Calculated properties

crystal; space group; case; expt.; theory; computed band gap [eV]
monoclinic Al4 As2 In1 Sb3; Cm, monoclinic; -; -; revTPSS; 0.00
Sc2TaNbO8; Immm; -; -; HSE06; 3.79
orthorhombic Cu1 S2 Y1; Pnma, orthorhombic; -; -; r2SCAN; 1.92
K2LiScCl6; I4/m; (100) surface, 3.4 Å film; -; HISS; 4.43
cubic Ca6 Ir1 Sr2; Fm-3m, cubic; -; -; r2SCAN+SOC; 0.00
cubic MgO2; -; (110) surface plane, 5.1 Å thick film; MgO2 (Pa-3): optical gap 4.41 eV (nanostructure, UV-Vis absorption); PBEsol; 1.98
monoclinic Fr2 I5 Tl3; C2/m, monoclinic; (010) surface plane, 10.1 Å thick film; -; HSE06; 3.70
tetragonal Ag2 K1 O4 V1; I-42m, tetragonal; (100) surface plane, 14.5 Å thick film; -; HSE06; 2.66
tetragonal Ir1 Pb4; P4/nbm, tetragonal; -; -; rev-vdW-DF2; 0.00
hexagonal In3 Rh2 Sc3; P-62m, hexagonal; -; -; vdW-DF-C09; 0.00
hexagonal Ba1 Ir1 O3; P6_3mc, hexagonal; (11-20) surface plane, 11.4 Å thick film; bulk Ba1 Ir1 O3 (9R, C2/m): optical gap 0.15 eV (single crystal, approximate, gap opening below the 180 K magnetic transition); TASK; 0.00
tetragonal Cl1 Li1 O2; P4_2/ncm, tetragonal; two-dimensional crystal, 1L; -; r2SCAN; 4.08
tetragonal Co1 Cu2 Pt1; I-4m2, tetragonal; -; -; HSE06; 0.00
tetragonal Au2 In1 Sb1; P4/mmm, tetragonal; (110) surface plane, 11.2 Å thick film; -; HSE06; 0.00
monoclinic Bi3 Se3 Te1; P2_1/m, monoclinic; (010) surface plane, 8.1 Å thick film; -; PBEsol; 0.37
Mo2 Ta3 W1; -; (100)-oriented film, roughly 9 angstroms thick, using the ordered phase's crystallographic axes, outermost molybdenum atoms replaced by chromium; -; HSE06; 0.00
Mo2Rh2Pt5; C2/m; (100) surface, 4.1 Å film; -; HSE06; 0.00
LaRh6In5; Cmmm; (010) surface, 6.8 Å film; -; HSE06; 0.00
monoclinic Ba1 La5 Sb6; C2/m, monoclinic; (010) surface plane, 13.9 Å thick film; -; HSE06; 0.00
monoclinic Pb2 Se3 Tl2; C2/m, monoclinic; (110) surface plane, 4.1 Å thick film; -; HSE06; 1.84
trigonal Co2 Cu4 Ni1 Pt1; P3m1, trigonal; (11-20) surface plane, 5.1 Å thick film; -; r2SCAN; 0.00
hexagonal As2 Ti6 Zn1; P-62m, hexagonal; (10-10) surface plane, 17.8 Å thick film; -; HSE12s; 0.00
monoclinic Nb1 Pt1 Se4 Sn2 Te4; P2/m, monoclinic; -; -; HSE06+D3(BJ); 0.00
cubic Po1 Ra1; Fm-3m, cubic; -; -; HSE12; 2.42
NaLiScSbS4; P2/m; -; -; PBEsol; 1.25
orthorhombic Cu1 Sc2 Se1; Cmcm, orthorhombic; -; -; HSE06; 0.00
tetragonal Cu1 Rh8; I4/mmm, tetragonal; (110) surface plane, 11.3 Å thick film; -; HSE06; 0.00
tetragonal Hf5 Te4; I4/m, tetragonal; -; -; HSEsol; 0.00
monoclinic Cl1 F3 H2 Na6; Cm, monoclinic; -; -; r2SCAN+D3(BJ); 4.10
In1 Pt2 Sc1; -; (110)-oriented film, approx. thickness 7 Å, Sn instead of the outermost In; -; HSE06; 0.00
orthorhombic In2 Mn1 O8 Te1; Cmmm, orthorhombic; (100) surface plane, 9.9 Å thick film; -; HISS; 0.00
tetragonal F1 S2 Sn1 Sr1; P4/nmm, tetragonal; (100) surface plane, 7.8 Å thick film; -; HSE06; 1.66